With PW91, we obtain for L12 VRh3 a volume of 13.8 Å^3/atom. Measurements on it find a volume of 13.66 Å³/atom (diffraction).
With LAK, we obtain for Co1 Mn1 Ni5 Pd1 (Pmm2) a net spin moment of 1.21 Bohr magnetons per atom.
Calculations on Mo3 O12 W1 (Pm) ([100] axis strained uniaxially by +0.75%) with rVV10 yield a volume of 12.9 Å^3/atom.
With HSE03, we obtain for Ge1 Hf1 O4 (Cmmm) a theoretical minimum vertical band gap of 3.141 eV.
Calculations on Ca1 Cl6 Pb1 Sn1 (P312) with PET-OMat-S (machine-learned potential) yield a bulk modulus B0 of 28 GPa.
Calculations on Al3 Co2 Ni2 (R-3m) (-1.2% biaxial strain parallel to (0001)) with PBEsol yield a volume of 11.8 Å^3/atom.
With optB88-vdW, we obtain for cubic ZrN ([001] axis strained uniaxially by +0.75%) (remark: without LO-TO splitting) an ω_max(Γ) of 480 1/cm.
Calculations on S1 Se7 W4 (Cm) ([001], [010] shear strain component = +2.25%) with GFN1-xTB (tight binding) (remark: doubtful) yield a me* of 0.63 m_e.